Formation energy, by material and method

CsCl-type RhAl: calculated: HSE06 -1.359 eV/atom; PBEsol -1.092 eV/atom; r2SCAN -1.169 eV/atom; PBE -1.077 eV/atom; LDA -1.113 eV/atom | lab: -212.7 kJ/mol, or -1.102 eV/atom (formation enthalpy, powder, direct synthesis calorimetry)
CdSiO3 (P21/c): calculated: HSE06 -2.234 eV/atom; LDA -2.411 eV/atom; PBE0 -2.239 eV/atom; PBE -2.112 eV/atom; r2SCAN -2.365 eV/atom | lab: -1189 kJ/mol, or -2.465 eV/atom (formation enthalpy, monoclinic, 298 K)
alpha-V2O5: calculated: r2SCAN -2.466 eV/atom; LDA -2.553 eV/atom; PBE -2.294 eV/atom; PBE+D3 -2.244 eV/atom; r2SCAN+U -2.285 eV/atom | lab: -373 kcal/mol, or -2.31 eV/atom (formation enthalpy, 298 K); -1551.3 kJ/mol, or -2.2969 eV/atom (formation enthalpy, 298 K); -1600 kJ/mol, or -2.3 eV/atom (formation enthalpy, 298 K)
CdCl2-type NiBr2 (R-3m): calculated: r2SCAN+rVV10 -0.675 eV/atom; r2SCAN -0.706 eV/atom | lab: -212.1 kJ/mol, or -0.7328 eV/atom (formation enthalpy, 298 K)
pyrite-type RuSe2: calculated: LDA -0.509 eV/atom; PBE0 -0.684 eV/atom; HSE06 -0.663 eV/atom; BLYP -0.308 eV/atom; optB86b-vdW -0.437 eV/atom | lab: -161.5 kJ/mol, or -0.5579 eV/atom (formation enthalpy, pyrite type, 298 K)
Cr8O21 (P-1): calculated: HSE06 -1.493 eV/atom; r2SCAN -1.833 eV/atom; r2SCAN+U -1.688 eV/atom | lab: -4677.7 kJ/mol, or -1.6718 eV/atom (formation enthalpy, 298 K)
BaI2 (Pnma): calculated: r2SCAN+rVV10 -2.057 eV/atom; PET-OMAD-S (machine-learned potential) -1.95 eV/atom; LDA -2.202 eV/atom | lab: -602 kJ/mol, or -2.08 eV/atom (formation enthalpy, 298 K); -605 kJ/mol, or -2.09 eV/atom (formation enthalpy, PbCl2 type); -144 kcal/mol, or -2.081 eV/atom (formation enthalpy, PbCl2 type, 298 K)
BeAlSiO4(OH) (P21/c): calculated: r2SCAN0 -2.854 eV/atom; PBEsol -2.639 eV/atom; r2SCANh -2.816 eV/atom; HSE06 -2.678 eV/atom; r2SCAN -2.789 eV/atom | lab: -2533 kJ/mol, or -2.9169 eV/atom (formation enthalpy, euclase, 298 K)